Simulation summary

| Compound | Symmetry | System | Functional | Remark | Largest spin moment on one atom [μB] | measured |
|---|---|---|---|---|---|---|
| Zn2MnPN4 | Fmm2 | - | LDA | - | 3.546 | - |
| K2RuBr6 | C2/m | (110) surface, 11.7 Å film | r2SCAN | - | 1.518 | - |
| cubic perovskite rubidium nickel trifluoride | - | - | r2SCAN | - | 1.726 | - |
| TiMnO4 | P2/c | (0 0 1) face, 9.7 Å film | LDA | not the ground state | 2.809 | - |
| K3TeH | Pm-3m | Bi substituting for Te, 1 in 8 | r²SCAN+D4 | doubtful: differences from other cells or methods may come from unequal k-meshes, smearings or other settings | 0.629 | - |
| KFeCl3 | C2/m | - | M06-SX | - | 3.600 | KFeCl3 (Pnma): ordered moment = 4.1 μB (for Fe, 4.2 K, neutron powder diffraction) |
| ZnMoF6 | C2/m | atomically thin sheet, 2 layers | LDA (VWN) | - | 1.236 | - |
| Na4NpO5 | I4/m | - | r2SCAN | - | 1.262 | - |
| rhombohedral BiFeO3 | R3c | - | vdW-DF-cx | - | 3.615 | ordered moment = 3.75 μB (R3c, for Fe) |
| K2NaCrH6 | Fm-3m | (1 1 0) face, 11.4 Å film | PBEsol | - | 2.871 | - |
| copper sulphate (CuSO4) | P-42c | - | HISS | doubtful: it relaxed to a cell whose proportions differ from the given one's by over 8% | 0.843 | CuSO4 (CuSO4 type, Pnma): ordered moment = 0.8 μB (for Cu, neutron diffraction) |
| NbGaF6 | P312 | neutral interstitial Ga (Ga_i), 24-atom cell | PBEsol | doubtful: differences from other cells or methods may come from unequal k-meshes, smearings or other settings | 0.203 | - |
| Ni2PtF8 | C2/m | (001) surface, 4.2 Å film | PBEsol | not the ground state | 1.586 | - |
| potassium hexafluoroosmate(V) (KOsF6) | R-3 | (11-20) face, 3.8 Å film | HSE06 | - | 1.507 | - |
| TiVO4 | Imm2 | (0 1 0) face, 5.6 Å film | LDA+U | - | 0.755 | - |
| SrWGaO5 | C2/c | vanadium atom occupying a W lattice site, 1 in 4 | r2SCAN | - | 1.488 | - |